First-principles data

| crystal | symmetry | case | theory | remark | result | experiment |
|---|---|---|---|---|---|---|
| Rh₆BSn₄ | P6₃/mmc, #194 | neutral tin vacancy (site 1 of 3), 44-atom supercell | r2SCAN+SOC | - | density of states within about 0.4 eV of the Fermi level 0.417 states/eV per atom | - |
| Sc₁₀Ge₃Te₃ | P6̄2m, #189 | neutral scandium vacancy (next to 2 Ge, 10 Sc and 3 Te), 32-atom simulation cell, with respect to the elemental phases | SevenNet-0 (machine-learned potential) | - | defect formation energy 0.88 eV | - |
| Zr3Rh2AuAl3 | P-62m | (10-10) surface, 6.3 Å film | WC | - | density of states within about 0.2 eV of the Fermi level 0.857 states/eV per atom | - |
| CoNiCu3 | R3m | - | MACE-MPA-0 (machine-learned potential) | - | shear modulus (Hill average) 69.45 GPa; Young's modulus (Hill average) 181.6 GPa; elastic constant C11 283.6 GPa; elastic constant C12 118.8 GPa; elastic constant C13 79.85 GPa; elastic constant C33 288.7 GPa | - |
| CaY5Ru4 | P4/mmm | - | MACE-MPA-0 (machine-learned potential) | - | volume 23.4 Å³/atom | - |
| Ti₅Te₄ | I4/m, #87 | (110) facet, slab thickness = 7.1 Å | DFT-PBEsol | - | density of states within about 0.2 eV of the Fermi level 0.639 states/eV per atom | - |
| InGa₂Sb₃ | C222₁, #20 | - | DFT (r2SCAN) | doubtful: it includes the strain energy of another functional's geometry | energy of formation 0.04 eV/atom | - |
| Pt₂GeBi | Pbcm, #57 | (010) facet, slab thickness = 3.6 Å | DFT (r2SCAN) | - | density of states within about 0.2 eV of the Fermi level 0.673 states/eV per atom | - |
| In₆GaSn₂ | C2/m, #12 | (100) facet, slab thickness = 12.4 Å | optB88-vdW | doubtful: it includes the strain energy of another functional's geometry | surface energy 0.44 J/m2 | - |
| SrLaTi2O6 | I-42m | neutral La vacancy, 40-atom cell | r2SCAN+SOC | doubtful: the average over energy may be far from the value at the Fermi level itself, and can even change the other way | density of states within about 0.4 eV of the Fermi level 0.179 states/eV per atom | - |
| HfCu₄Al | F4̄3m, #216 | nickel dopant on a copper site, on 1 of 16 sublattice sites | mBEEF | doubtful: it includes the strain energy of another functional's geometry | substitution energy -0.71 eV | - |
| Mn₂Pd₃ | I4/mmm, #139 | (001) facet, slab thickness = 15.5 Å | MACE-MPA-0 (machine-learned potential) | not the ground state | surface energy 1.40 J/m2 | - |
| Cu2HgGeS3Se | Cm | In substituting for Hg, 1 in 4 | DFT (LDA) | - | calculated gap between filled and empty levels 0.000 eV | - |
| ZrMo₃Hf₂Ta₂C₄N₄ | C2/m, #12 | - | DFT (r2SCAN) | - | density 11.15 g/cm³; mean distance to the nearest neighbour 2.173 Å; lattice constant a 10.55 Å; lattice constant b 3.154 Å; lattice constant c 10.99 Å; β of the conventional cell 101.8 ° | - |
| La₆In₂Sb | P6̄2m, #189 | (101̄0) facet, slab thickness = 15.1 Å | hybrid DFT (HSE06) | doubtful: it includes the strain energy of another functional's geometry | surface energy 0.90 J/m2 | - |
| Cr₂Co₂NiPt₃ | Fmmm, #69 | - | hybrid DFT (HSE06) | doubtful: the cell isn't fully relaxed | net moment 1.57 μB/atom | - |
| LaNb₂Al₄ | I4/mmm, #139 | vanadium dopant on a niobium site, on 1 of 8 sublattice sites | DFT-PBEsol | - | substitution energy 0.43 eV | - |
| Y₄CS₃ | I4/mmm, #139 | (100) facet, slab thickness = 5.4 Å | r2SCAN+D3(BJ) | - | work function 2.42 eV | - |
| ZrAgZn₂ | P4/mmm, #123 | neutral zinc on the zirconium site, 32-atom supercell | DFT-PBEsol | - | density of states within about 0.4 eV of the Fermi level 0.504 states/eV per atom | - |
| SnSi₃C | R3m, #160 | - | optPBE-vdW | - | density of states within about 0.2 eV of the Fermi level 0.137 states/eV per atom | - |
| Ga4AlSb5 | F222 | Se substituting for Sb (site 3 of 3), 1 in 15 | TM | - | density of states within about 0.4 eV of the Fermi level 0.393 states/eV per atom | - |
| Pb₆S₂Se₃Te | Pm, #6 | - | hybrid DFT (HSE06) | - | calculated widest gap near the Fermi level 0.728 eV; calculated gap between filled and empty levels 0.728 eV | - |
| α-tellurium(IV) oxide | P4₁2₁2, #92 | (100) facet, slab thickness = 7.3 Å | HSE03 | - | ionization energy 6.41 eV | - |
| CuAu3 | P63/mmc | - | PET-MAD-S 1.6 (machine-learned potential) | - | volume 16.3 Å³/atom | CuAu3 (Pm-3m): volume 15.76 Å³/atom (diffraction) |